First-principles data

Formula; Symmetry; Case; Theory; Remark; Volume [Å³/atom]; lab value
I1 Li1 Mg1 Te1; P3m1; -; mBEEF; -; 31; -
C1 Si2 Sn5; P3m1; at 8 GPa; GGA-PBEsol; -; 23; -
ordered Mg₂Si₀.₅Sn₀.₅; P4/mmm; -; LDA; -; 23; -
S4 Se2 Sn3; Cm; -; HSE06+D3(BJ); -; 23; -
Al2 Ni1 Ru1; Cmmm; -; LDA; -; 12; -
Au2 Si2 Sr1; I4/mmm; -; r²SCAN+SOC; -; 20; volume 19.36 Å³/atom (diffraction)
Cd1 Cs1 Li1 O2; C2/m; -; GGA-PBEsol; -; 17; -
Lu2InS; R-3m; -; GGA-PBEsol; -; 22; -
AgTlTe; P4/nmm; -; MACE-MPA-0 (machine-learned potential); -; 30; AgTlTe (Pnma): volume 27.44 Å³/atom (diffraction)
S1 Ti2; P3̄m1; -; r²SCAN; -; 16; S1 Ti2 (Pnnm): volume 14.72 Å³/atom (diffraction)
Fe1 Hf2 Pd9; P3̄m1; -; r²SCAN; not the ground state; 15; -
In1 Lu2 N5 Sc2; R3m; -; vdW-DF2; -; 13; -